DFT results

* Al1 Ga2 N3 (space group Cc, no. 9), P(N) center (site 2 of 3), sublattice concentration 1/24: CAM-B3LYP calculated largest gap near EF 6.470 eV, calculated E_gap (HOMO-LUMO) 6.470 eV [experiment: Al1 Ga2 N3 (alloy, P63mc): band gap = 4.09 eV (film, photoluminescence peak)]
* Cs3 F3 O3 Te1 (space group R3, no. 146), N(O) center, sublattice concentration 1/9: DD-PBE0 calculated largest gap near EF 4.878 eV, calculated E_gap (HOMO-LUMO) 4.878 eV, net spin magnetic moment per cell 1 Bohr magnetons, highest spin moment of any atom 0.728 Bohr magnetons
* high-pressure delta-V2O5, Pt(V) center, sublattice concentration 1/8: PBEsol (remark: doubtful) calculated largest gap near EF 0.992 eV [experiment: V2O5 (phase not stated): optical gap = 2.2 eV (undoped)]
* Al2 Ca1 O4 (space group P21/m, no. 11), P(Al) center (site 1 of 2), sublattice concentration 1/8: DD-RSH-CAM calculated largest gap near EF 5.962 eV, calculated E_gap (HOMO-LUMO) 5.962 eV
* Ga2Al2P3Sb (space group Pm), B substituting for Ga (next to 3 P and 1 Sb), 1 in 8: HSE06 calculated largest gap near EF 1.010 eV, calculated E_gap (HOMO-LUMO) 1.010 eV
* Ruddlesden-Popper Ba2ZrO4 (space group I4/mmm), P substituting for O (next to 2 Zr), 1 in 20: HSEsol (remark: doubtful: the cells may be in different spin or electronic states, so their differences needn't come from the stated change) calculated largest gap near EF 1.834 eV, calculated E_gap (HOMO-LUMO) 1.242 eV
* CaGe2O5 (space group P-1), W substituting for Ca, 1 in 4: PBEsol0 (remark: doubtful: the cell isn't fully relaxed) calculated largest gap near EF 2.354 eV, calculated E_gap (HOMO-LUMO) 0.000 eV, net spin magnetic moment per cell 3 Bohr magnetons, highest spin moment of any atom 1.594 Bohr magnetons
* Mg1 S2 Zn1 (space group P3m1, no. 156), Cd(Mg) center, sublattice concentration 1/9: HSE06 calculated largest gap near EF 3.575 eV, calculated E_gap (HOMO-LUMO) 3.575 eV